compound; symmetry; system; lab value; theory; remark; calculated band gap [eV]
lithium orthotitanate; Cmcm; under uniaxial strain of +1% in the [001] direction; -; LDA; -; 4.5
Al5Ti3; Pmmm; +2% (010) biaxial strain; -; PBE; -; 0.0
cubic rubidium hexabromostannate; -; -; -; r²SCAN; -; 1.7
Ge2SbScTe5; P3m1; -; -; HSE03; -; 0.6
GaBAs2; R3m; +1% biaxial strain in the (10-10) plane; -; PBE; doubtful: the gap is so narrow that the bands may be crossed or inverted; 0.1
O4SbTa; Cmmm; -; O4SbTa (Pna21): band gap 3.7 eV (powder, diffuse reflectance); revPBE; -; 0.9
CdSSe4Zn4; R3m; under uniaxial strain of +0.75% in the [0001] direction; -; PBE; -; 0.7
w-aluminum nitride; -; -; band gap 6.1 eV (direct); RPBE; -; 4.3
Mg3Al2N4; C2/c; -1.2% uniaxial strain along [100]; -; revTPSS; -; 2.9
calcium cyanamide; R-3m; -; -; GW (G₀W₀@PBE); -; 5.4
GePt6Si2; P-6; under uniaxial strain of +2% in the [0001] direction; -; LDA; -; 0.0
Nb3MoRu5Co3; Pmm2; +2% uniaxial strain along [001]; -; PBE; -; 0.0